First-principles data

Experimentally, NaRhO2 (R-3m) has a band gap of 1.8 eV (298 K, UV-vis diffuse reflectance). Calculations on O3-NaRhO₂ with HSE06 yield a computed band gap of 3.25 eV.

With HSEsol, we obtain for Al₁₅BiSb₈As₈ in C2 a computed band gap of 0.48 eV.

With DD-r2SCANH with spin-orbit coupling, we obtain for BiZn₇O₃F₁₃ in P2₁/m a computed band gap of 3.79 eV.

With DD-r2SCANH with spin-orbit coupling, we obtain for YAg3Si2O7 in P63/m a computed band gap of 4.17 eV.

Calculations on KCuZnTiSe₃S in P1 with HSE06 yield a computed band gap of 2.73 eV.

With r2SCAN+rVV10, we obtain for Ni₂₃Ge₆Se₄ in C222 a computed band gap of 0.00 eV.

With HSE06, we obtain for Tl2Ba3Mo3Re2O20 in I41/a a computed band gap of 3.76 eV.

Calculations on PbY₈Ta₃O₂₁ in C2 (start: r²SCAN) with GW (G0W0@r2SCAN) yield a computed band gap of 2.45 eV.

Calculations on Sn2TeI2 in P21/m with HSE06 yield a computed band gap of 1.50 eV.

Calculations on CrB-type HfAl in Cmcm with r²SCAN yield a computed band gap of 0.00 eV.

Measurements on Tl2S (R-3) find a band gap of 1.2 eV. With HSE06, we obtain for Tl2S in P63/mmc a computed band gap of 0.41 eV.

Calculations on Tl₂Ti₂O₅ in C2/m with HSE06 yield a computed band gap of 3.37 eV.

Calculations on RbMo₃O₉ in C2 with HSE06 yield a computed band gap of 2.50 eV.

Calculations on Mg₃Nb₄O₁₂F₂ in C2/c with HSE06 yield a computed band gap of 5.20 eV.

With r²SCAN, we obtain for PtBe in R3̄m a computed band gap of 0.00 eV.

With r²SCAN, we obtain for RbCr₃O₅ in P2₁/m a computed band gap of 2.11 eV.

Calculations on Li₂Si₄O₉ in P2₁/c with HSE06 yield a computed band gap of 7.25 eV.

With HSE06, we obtain for GaTaF₆ in P1 a computed band gap of 5.37 eV.

Calculations on SbO(SO4)F in P21/c with HSE06 yield a computed band gap of 3.69 eV.

Calculations on CuHg₂GaS₄ in I4̄ with HSE06 yield a computed band gap of 0.98 eV.

With HSE06, we obtain for Ti₃SnO₈ in Immm a computed band gap of 3.44 eV.

Calculations on GaAl₂Se₃ in P6₃/mcm with G0W0 with spin-orbit coupling yield a computed band gap of 2.56 eV.

With r2SCAN+D4, we obtain for Bi₃SbS₆ in Pmc2₁ a computed band gap of 1.54 eV.

Calculations on CuPt₇Sn₈Te₈ in P1 with r2SCAN+rVV10 yield a computed band gap of 0.00 eV.